Within DFT-r2SCAN, TiHfN(100) surface [Cmmm, #65] (d_slab = 10.4 Å) is found to have a work function Φ of 3.63 eV.
Within revPBE, beta-elemental tin [I4₁/amd, #141] is found to have a density of states within about 0.2 eV of the Fermi energy of 0.498 states/eV per atom and a Fermi velocity averaged over the Fermi surface of 12.41 10⁵ m/s.
Within PBE+D3(BJ), Hg substituting for In in InGaSeTe [R3m] (under -2.4% of biaxial strain in the (0001) plane (on the ordered crystal's own axes), 25% Hg) is found to have an a-axis lattice constant of 3.962 Å, a unit-cell edge length c of 24.45 Å, a mean distance between the dopant and its 4 nearest neighbours of 2.662 Å and a per-atom volume change ΔV/V0 of -2.929 %.
In experiments on NbCl4 (C2/m), the volume is 24.57 Å³/atom (diffraction). Within MACE-MPA-0+D3(BJ) (machine-learned potential), NbCl4 [C2/m] is found to have a V/N of 25.2 Å^3/atom.